Formula  Space group  Case  Method  Remark  Volume per atom [Å³/atom]  measured
CsKBr2  R-3m  under 1 GPa  DFT (PBEsol)  -  38.1  -
NaZnAs  P-6m2  -  r2SCAN meta-GGA  -  22.5  -
Nb4W  I4/m  -  DFT (PBEsol)  -  17.1  -
Ga4TeSeS2  Cm  +1% (100) biaxial strain  PET-OMAD-S+D3(BJ) (machine-learned potential)  -  23.6  -
Sn2Ge3S2Se3  R3m  -1.5% uniaxial strain along [0001]  HSE06 hybrid DFT  -  23.9  -
LiTiRhGe  F-43m  -  revPBE0  -  13.6  -
Sc3HfNb2P6  C2/m  -  PET-OMAD-S (machine-learned potential)  -  17.0  -
ZrSn3Te8  R-3m  -  HSE06+D3(BJ)  -  29.7  -
SrMgAl4  P6/mmm  -  HSE06 hybrid DFT  -  22.4  -
Hf3VN4  Pmmm  -  r²SCAN+rVV10  -  11.1  -
Ti3Ga  Pm-3n  -  SevenNet-0 (machine-learned potential)  -  16.2  Ti3Ga (P63/mmc): volume 16.54 Å³/atom (diffraction)
HfNiCuSi2  I-4m2  -  HISS  -  13.6  -
B11 TiAu  -  -  HISS  -  16.6  TiAu (Pm-3m): volume 17.23 Å³/atom (diffraction)
BaMgZnGa2  I-4m2  -  r2SCAN meta-GGA  -  23.7  -
HfAu2Al  Fm-3m  -  PET-OMAD-S (machine-learned potential)  -  17.5  -
RuZn2Ge  P6_3/mmc  -  r2SCAN meta-GGA  -  15.3  -
GeBi2SeTe3  R3m  -  vdW-DF2  -  36.4  -
SrCoF6  R-3m  -  r2SCAN meta-GGA  -  12.6  -
In2Al3Sb5  R3m  -  r2SCAN meta-GGA  -  31.7  -
HfTiSe2Te2  P3m1  -  DFT-LDA  -  24.1  -
InSbTeSSe  Pm  -  sX-LDA  -  29.6  -
HfZrSe2Te2  Cm  +1.5% (100) biaxial strain  rVV10  -  29.3  -
HfNb3N4  Pmmm  -  DFT (PBEsol)  -  10.7  -
Sc4Sb3Se  Pmm2  -  DFT-LDA  -  23.2  -
Cr3Si-type V3As  -  -  DFT (PBEsol)  -  12.7  -
RbK2OCl  P4/mbm  -  r2SCAN meta-GGA  -  27.8  -
W2Al3  P4/m  -  LAK  -  15.3  -
PtPd2Cd  P4/mmm  -  WC  -  15.7  -
Hf5ZrC2  C2/m  -  MACE-MPA-0 (machine-learned potential)  -  18.1  -
CuAlCl4  C2  -  DFT (PBEsol)  doubtful: it relaxed to a cell whose proportions differ from the given one's by over 8%  24.4  CuAlCl4 (Pna21): volume 25.06 Å³/atom (293 K, diffraction)
TiTaMnIr  F-43m  -  r2SCAN meta-GGA  -  14.8  -
GeSn2  P3m1  -  PET-OMat-S (machine-learned potential)  -  32.5  -